Simulation summary

NiPt$_{3}$ (P4/mmm, No. 123) by DFT (r2SCAN) => linear strain along a (%) per 1% increase in volume 0.30, percentage change in lattice constant c for a volume change of 1% 0.40
BiScO$_{4}$ (Cmmm, No. 65) by DFT (r2SCAN) => phonon cut-off frequency ν$_{max}$ 713 1/cm, highest longitudinal-optic mode frequency at the Brillouin zone centre 709 1/cm, arithmetic mean of the phonon frequencies 345 1/cm, Debye characteristic temperature from the first moment of the phonon spectrum 662 K, width of the widest forbidden frequency range between phonon bands 0 1/cm, ZPE 64.2 meV/atom
NbRhGe (F-43m), holes by r2SCAN with spin–orbit coupling (remark: The undoped crystal's own electrons and holes change the coefficient by 10 μV/K or more up to 10¹⁹ per cm³ at 900 K, and the second set's often at heavier doping and lower temperature too. Those values hang on the gap, and on giving electrons and holes the same relaxation time. HSE06 gives these bands a gap of 1.33 eV) => S at carrier concentration 1e+18 cm⁻³ and T = 600 K 720 μV K⁻¹, S at carrier concentration 1e+19 cm⁻³ and T = 600 K 524 μV K⁻¹, S at carrier concentration 1e+20 cm⁻³ and T = 600 K 334 μV K⁻¹, S at carrier concentration 1e+21 cm⁻³ and T = 600 K 180 μV K⁻¹
Ti$_{2}$FePtSb$_{2}$ (I$\bar{4}$2d, No. 122), at a temperature of 300 K by DFT (r2SCAN) => κ$_{lat}$ (a axis) 10 W/(m K), LTC along the b-axis 10 W/(m K), lattice thermal conductivity along [001] 9.7 W/(m K)
CuAl2-type iron distannide by DFT (r2SCAN) => phonon free energy F$_{ph}$(50 K) 24 meV/atom, phonon free energy F$_{ph}$(100 K) 19 meV/atom, phonon free energy F$_{ph}$(200 K) -3 meV/atom, phonon free energy F$_{ph}$(298 K) -38 meV/atom, phonon free energy F$_{ph}$(600 K) -186 meV/atom, phonon free energy F$_{ph}$(1000 K) -443 meV/atom
ScWO$_{4}$ (Cmmm, No. 65), at a temperature of 300 K by r2SCAN+U => κ$_{lat}$ (a axis) 16 W/(m K), LTC along the b-axis 14 W/(m K), lattice thermal conductivity along [001] 32 W/(m K)
cubic Cu$_{3}$B$_{7}$O$_{13}$Br boracite by DFT (r2SCAN) (remark: without LO-TO splitting) => highest-frequency Γ mode without LO–TO splitting 1249 1/cm
NaFe(SO$_{4}$)F·2H$_{2}$O (P2$_{1}$/m, No. 11) by r2SCAN+U => convex hull distance ΔE$_{hull}$ 0.0 meV/atom, mass per unit volume 2.73 g/cm^3
trivanadium tetrasulfide (V$_{3}$S$_{4}$) (P6$_{3}$/m, No. 176) by DFT (r2SCAN) => axial thermal expansivity (1/a)(da/dT) at 300 K 12.2 ppm/°C, thermal expansion coefficient along the b axis at 300 K 12.2 ppm/°C, α$_{c}$(300 K) 11.6 ppm/°C
Zr$_{2}$NiRuBi$_{2}$ (I$\bar{4}$2d, No. 122), at a temperature of 300 K by DFT (r2SCAN) => 50% thermal conductivity accumulation frequency at 100 nm grain size 66 1/cm, 90% thermal conductivity accumulation frequency at 100 nm grain size 150 1/cm
Ba$_{3}$CuPtO$_{6}$ (C2/c, No. 15), at a temperature of 300 K by DFT (r2SCAN) => median mean free path of heat-carrying phonons 35 nm, median velocity of the phonons responsible for heat conduction 2.3 km/s, median lifetime of heat-carrying phonons 14 ps
stannite-type Cu$_{2}$FeGeS$_{4}$ by DFT (r2SCAN) => Cu c-axis RMS displacement at 298 K 0.118 angstrom, rms displacement of Cu perpendicular to c at 298 K 0.117 angstrom, Fe c-axis RMS displacement at 298 K 0.106 angstrom, rms displacement of Fe perpendicular to c at 298 K 0.095 angstrom, Ge c-axis RMS displacement at 298 K 0.087 angstrom, rms displacement of Ge perpendicular to c at 298 K 0.086 angstrom
Ba3Sn2 (P43212) by DFT (r2SCAN) => centroid of the Ba-projected phonon DOS 70 1/cm, centroid of the Sn-projected phonon DOS 87 1/cm
La$_{2}$NiCoO$_{6}$ (R$\bar{3}$, No. 148), at a temperature of 300 K by r2SCAN+U => lattice heat conductivity 3.1 W/(m K), isotopically pure lattice thermal conductivity 3.1 W/(m K), lattice thermal conductivity κ$_{L}$ for 100 nm grains 2.7 W/(m K), thermal diffusivity α (lattice only) 1.1 mm²/s, constant-volume heat capacity 2.94 MJ/(m³ K), heat-capacity-weighted mean anharmonic linewidth relative to frequency (%) 3.0
Zr$_{3}$O$_{3}$N$_{2}$ (Cm, No. 8), mobile electrons by HSE06 with spin–orbit coupling => S at carrier concentration 1e+18 cm⁻³ and T = 300 K -570 μV K⁻¹, S at carrier concentration 1e+19 cm⁻³ and T = 300 K -373 μV K⁻¹, S at carrier concentration 1e+20 cm⁻³ and T = 300 K -180 μV K⁻¹, S at carrier concentration 1e+21 cm⁻³ and T = 300 K -62 μV K⁻¹
V$_{6}$RhPd (Pm$\bar{3}$, No. 200) by DFT (r2SCAN) => calculated energy band gap 0.0 eV
Lu$_{6}$IrO$_{12}$ (R$\bar{3}$, No. 148) by DFT (r2SCAN) => temperature derivative of thermal pressure in the a direction at 300 K 3.8 MPa/K, ∂P$_{b}$/∂T at constant strain at 300 K 3.8 MPa/K, ∂P$_{c}$/∂T at constant strain at 300 K 3.7 MPa/K
LuNiPb (P$\bar{6}$2m, No. 189) by DFT (r2SCAN) (remark: has imaginary modes; without LO-TO splitting) => highest-frequency Γ mode without LO–TO splitting 178 1/cm
ThTi2O6 (C2/m) by DFT (r2SCAN) (remark: without LO-TO splitting) => highest-frequency Γ mode without LO–TO splitting 763 1/cm; vs measured: highest zone-centre phonon 765 cm⁻¹ (brannerite (monoclinic), ceramic, Raman spectroscopy)
BaHfOS$_{2}$ (P4/mmm, No. 123), mobile electrons by HSE06 with spin–orbit coupling => S at carrier concentration 1e+18 cm⁻³ and T = 300 K -389 μV K⁻¹, S at carrier concentration 1e+19 cm⁻³ and T = 300 K -200 μV K⁻¹, S at carrier concentration 1e+20 cm⁻³ and T = 300 K -63 μV K⁻¹
sodium thioarsenite (Na$_{3}$AsS$_{3}$) (P2$_{1}$3, No. 198), at a temperature of 300 K by DFT (r2SCAN) => lattice heat conductivity 0.64 W/(m K), isotopically pure lattice thermal conductivity 0.65 W/(m K), lattice thermal conductivity κ$_{L}$ for 100 nm grains 0.60 W/(m K), thermal diffusivity α (lattice only) 0.37 mm²/s, constant-volume heat capacity 1.74 MJ/(m³ K), heat-capacity-weighted mean anharmonic linewidth relative to frequency (%) 6.7
CaCu$_{2}$F$_{6}$ (C2/m, No. 12) by DFT (r2SCAN) (remark: has imaginary modes) => lowest phonon frequency ω$_{min}$ (imaginary shown as negative) -64 1/cm, phonon cut-off frequency ν$_{max}$ 577 1/cm, highest longitudinal-optic mode frequency at the Brillouin zone centre 577 1/cm
BeZnSn2As4 (I-4) by DFT (r2SCAN) => electron Fröhlich parameter α$_{e}$ 0.065, electron polaron stabilization energy 1.9 meV, electron-polaron mass m$_{pol}$ 0.069 m_0, valence-band Fröhlich constant 0.131, hole polaron stabilization energy 3.8 meV, hole effective mass including the polaron correction 0.26 m_0
ZnInGaTe2Se2 (P1), holes by HSE06 with spin–orbit coupling => S at carrier concentration 1e+18 cm⁻³ and T = 300 K 442 μV K⁻¹, S at carrier concentration 1e+19 cm⁻³ and T = 300 K 254 μV K⁻¹, S at carrier concentration 1e+20 cm⁻³ and T = 300 K 117 μV K⁻¹, S at carrier concentration 1e+21 cm⁻³ and T = 300 K 48 μV K⁻¹